Calculated properties

formula, symmetry, system, theory, result, experiment
CsIr3Rb2S6, "Cm, No. 8", -, DFT-HSE06, cell parameter a 6.429 Å; unit-cell edge length b 11.13 Å; lattice parameter c 7.525 Å; density 6.901 g cm⁻³; mean nearest-neighbour distance 2.610 Å; interaxial angle β in the conventional cell 106.6 °, -
chalcopyrite MgSiP2, I-42d, -, DFT-r2SCAN, cell parameter a 5.713 Å; lattice parameter c 10.18 Å; density 2.285 g cm⁻³; mean nearest-neighbour distance 2.323 Å; minimum distance from Mg to its nearest neighbors 2.541 Å; first-shell Mg bond distance (max.) 2.541 Å, "a = 5.72, c = 10.12 Å (chalcopyrite, 298 K), density 2.296 g/cm³ (chalcopyrite, X-ray)"
BNi2, "I4/mcm, No. 140", under biaxial strain of +1% in the (001) plane, DFT-r2SCAN, cell parameter a 4.977 Å; lattice parameter c 4.176 Å; density 8.234 g cm⁻³; mean nearest-neighbour distance 2.113 Å; minimum distance from B to its nearest neighbors 2.088 Å; first-shell B bond distance (max.) 2.125 Å, "unstrained BNi2 (C16, I4/mcm): a = 4.991, c = 4.247 Å; unstrained BNi2 (CuAl2 type, I4/mcm): density 7.9 g/cm³"
wurtzite InAs, P63mc, -4.5% biaxial strain in the (0001) plane, DFT-r2SCAN, cell parameter a 4.117 Å; lattice parameter c 7.264 Å; density 5.909 g cm⁻³; mean nearest-neighbour distance 2.580 Å; minimum distance from In to its nearest neighbors 2.580 Å; first-shell In bond distance (max.) 2.629 Å, "unstrained InAs (F-43m): density 5.655 g/cm³ (single crystal, 293 K); unstrained InAs (wurtzite, P63mc): a = 4.274 Å"
ordered Ba0.2Sr0.4Ca0.4O, "C2/m, No. 12", -, DFT-r2SCAN, cell parameter a 12.06 Å; unit-cell edge length b 3.574 Å; lattice parameter c 8.840 Å; density 4.728 g cm⁻³; mean nearest-neighbour distance 2.459 Å; interaxial angle β in the conventional cell 119.4 °, -
Ca4IrLa4Ru, "I4/mmm, No. 139", under biaxial strain of +1% in the (001) plane, DFT-r2SCAN, cell parameter a 7.941 Å; lattice parameter c 11.75 Å; density 4.524 g cm⁻³; mean nearest-neighbour distance 3.048 Å; minimum distance from Ru to its nearest neighbors 2.772 Å; first-shell Ru bond distance (max.) 2.958 Å, -
Cu2MoBr6, R-3, -1.2% biaxial strain in the (0001) plane, r2SCAN+D3(BJ), cell parameter a 6.488 Å; lattice parameter c 18.63 Å; density 5.152 g cm⁻³; mean nearest-neighbour distance 2.358 Å; minimum distance from Mo to its nearest neighbors 2.563 Å; first-shell Mo bond distance (max.) 2.563 Å, -
MgNa2Se4Zr, "P2/m, No. 10", under biaxial strain of +1% in the (010) plane, DFT-r2SCAN, cell parameter a 6.888 Å; unit-cell edge length b 3.917 Å; lattice parameter c 7.308 Å; density 4.233 g cm⁻³; mean nearest-neighbour distance 2.781 Å; minimum distance from Se to its nearest neighbors 2.701 Å, -
Cd2MgSSeTe, "Cm, No. 8", under biaxial strain of +3% in the (001) plane, DFT-HSE06, cell parameter a 14.80 Å; unit-cell edge length b 4.479 Å; lattice parameter c 5.916 Å; density 4.566 g cm⁻³; mean nearest-neighbour distance 2.589 Å; minimum distance from Mg to its nearest neighbors 2.478 Å, -
C49 Ge2Hf, -, -, DFT-r2SCAN, cell parameter a 3.784 Å; unit-cell edge length b 15.03 Å; lattice parameter c 3.754 Å; density 10.07 g cm⁻³; mean nearest-neighbour distance 2.670 Å; minimum distance from Ge to its nearest neighbors 2.585 Å, "a = 3.815, b = 15.004, c = 3.78 Å (diffraction, on the paper's own axes)"
GaAl6BN8, F-43m, at 4.5 GPa, DFT-r2SCAN, cell parameter a 8.554 Å; density 3.762 g cm⁻³; mean nearest-neighbour distance 1.796 Å; minimum distance from Ga to its nearest neighbors 1.891 Å; first-shell Ga bond distance (max.) 1.891 Å; dilatation ΔV/V -1.944 %, -
Ni4PtZr, "F-43m, No. 216", -, DFT-r2SCAN, cell parameter a 6.725 Å; density 11.38 g cm⁻³; mean nearest-neighbour distance 2.503 Å; minimum distance from Pt to its nearest neighbors 2.786 Å; first-shell Pt bond distance (max.) 2.912 Å, -
CFe2Si2Y2, "C2/m, No. 12", pressurized to 4.5 GPa, DFT-r2SCAN, cell parameter a 10.43 Å; unit-cell edge length b 3.883 Å; lattice parameter c 6.660 Å; density 5.725 g cm⁻³; mean nearest-neighbour distance 2.125 Å; minimum distance from Y to its nearest neighbors 2.540 Å, -
In2S, "R-3m, No. 166", -, DFT-r2SCAN, cell parameter a 3.938 Å; lattice parameter c 33.85 Å; density 5.734 g cm⁻³; mean nearest-neighbour distance 2.815 Å, In2S (phase not stated): density 5.87 g/cm³
CuPtSrZn, "R3m, No. 160", uniaxial strain ε = +1.6% along [1-100], DFT-r2SCAN, cell parameter a 4.385 Å; lattice parameter c 15.74 Å; density 7.919 g cm⁻³; mean nearest-neighbour distance 2.635 Å; minimum distance from Sr to its nearest neighbors 2.949 Å; first-shell Sr bond distance (max.) 3.743 Å, -
Al3AsNP, "P3m1, No. 156", pressurized to 16 GPa, DFT-r2SCAN, cell parameter a 3.490 Å; lattice parameter c 8.809 Å; density 3.589 g cm⁻³; mean nearest-neighbour distance 2.073 Å; minimum distance from P to its nearest neighbors 2.210 Å; first-shell P bond distance (max.) 2.256 Å, -